Computed values

BiPd2Sb [P-6m2, No. 187], neutral native Sb interstitial (Sb_i), 32-atom cell
functional: r²SCAN
density of states within about 0.4 eV of the Fermi level: 0.454 states/eV per atom

GaInP2 [P3m1, No. 156], (11-20) surface, 8.0 Å film
functional: GGA-PBEsol
electron affinity: 3.81 eV

monoclinic ZrO2 [P21/c], (010) surface, 7.9 Å film
functional: LDA
calculated band gap: 2.21 eV
measured: bulk ZrO2 (P21/c): band gap 5.5 eV

ZrSiN2F2, (010)-cut slab, about 7 Å thick (on the ordered crystal's own axes), with Cl for the outermost F
functional: LDA
calculated band gap: 2.72 eV

Cd3SeTe2 [Imm2, No. 44]
functional: HSE06@PBE
calculated smallest direct gap: 1.161 eV

FeLaSi [P4/nmm, No. 129], (100) surface, 10.1 Å film
functional: r2SCAN+rVV10
density of states within about 0.2 eV of the Fermi level: 1.116 states/eV per atom

AlInSb2 [R3m, No. 160], (11-20) surface, 6.7 Å film
functional: GGA-PBE
remark: doubtful: it includes the strain energy of another functional's geometry
surface energy: 0.43 J/m2

beta-BiI [C2/m]
functional: PBE+D3(BJ)
lattice constant a: 14.56 Å
lattice constant b: 4.372 Å
lattice constant c: 10.48 Å
measured: a = 14.359, b = 4.423, c = 10.481 Å (single crystal, 302 K, single-crystal X-ray diffraction, on the paper's own axes)

AlCuRhNi [Pmm2, No. 25], (110) surface, 6.4 Å film
functional: r²SCAN
remark: doubtful: it includes the strain energy of another functional's geometry
surface energy: 1.50 J/m2

Hf3ZrSe8 [P-3m1]
functional: PET-OMat-S+D3(BJ) (machine-learned potential)
shear modulus (Hill average): 28.83 GPa
Young's modulus (Hill average): 69.86 GPa
elastic constant C11: 120.2 GPa
elastic constant C12: 27.11 GPa
elastic constant C13: 12.57 GPa
elastic constant C33: 52.21 GPa

SnTiSe4 [P3m1, No. 156], substitutional Sb on the Se site (SbSe) (site 3 of 4), 1 in 16
functional: r2SCAN+D3(BJ)
lattice constant a: 3.718 Å
lattice constant c: 12.21 Å
mean distance from the doped site to its 3 nearest neighbours: 2.829 Å
change in volume per atom: -0.222 %

MoW2Si6 [Fmmm, No. 69]
functional: GGA-PBEsol
density of states within about 0.2 eV of the Fermi level: 0.080 states/eV per atom

Nb3AsP2 [C2, No. 5], substitutional Ge on the P site (GeP) (site 2 of 3), 1 in 12
functional: r²SCAN
lattice constant a: 4.793 Å
lattice constant b: 11.57 Å
lattice constant c: 7.565 Å
mean distance from the doped site to its 6 nearest neighbours: 2.607 Å
change in volume per atom: 0.534 %

ilmenite TiNiO3 [R-3, No. 148], (0001) surface, 18.1 Å film
functional: r²SCAN
remark: not the ground state
net magnetic moment: 0.40 μB/atom

Au2O3 [Fdd2], N substituting for O (2-fold site), 1 in 18
functional: GGA-PBEsol
net spin moment of the cell: 1 μB

TiGeSi [Fdd2, No. 43], (010) surface, 4.3 Å film
functional: r²SCAN
surface energy: 1.61 J/m2

Ge4Si3C [R3m, No. 160], (11-20) surface, 7.5 Å film
functional: PET-OMat-S (machine-learned potential)
surface energy: 0.62 J/m2

Sc2AlN3 [P2/m], neutral H interstitial, 24-atom cell, from the pure elements
functional: GGA-PBE
formation energy: 1.16 eV

α-GaN, (10-10) surface, 5.5 Å film
functional: HSE06@PBE
electron affinity: 3.50 eV
measured: electron affinity 4.06 eV ((10-10) face, scanning tunnelling spectroscopy in vacuum)

Al2IrFe [Fm-3m, No. 225], substitutional Zn on the Al site (ZnAl), 12.5% Zn
functional: GGA-PBEsol
remark: doubtful
density of states within about 0.4 eV of the Fermi level: 0.718 states/eV per atom
spin polarisation near the Fermi level: -50.99 %

InGaAs2 [Pm], neutral Ga interstitial, 32-atom cell
functional: GGA-PBEsol
largest shift of a host atom: 0.184 Å

TiSiC2 [P3m1, No. 156], substitutional Nb on the Ti site (NbTi) (site 2 of 3), 1 in 9
functional: MACE-MPA-0 (machine-learned potential)
substitution energy: 0.39 eV

zinc-blende ZnTe, (110) surface, 8.6 Å film
functional: GGA-PBE
remark: doubtful: it includes the strain energy of another functional's geometry
surface energy: 0.22 J/m2
measured: surface energy 0.56 J/m² ((110) face, fracture energy, fracture experiments)

KSbP2S7 [C2], neutral P vacancy, 33-atom cell
functional: AM05
net spin moment of the cell: 1 μB
largest spin moment on one atom: 0.293 μB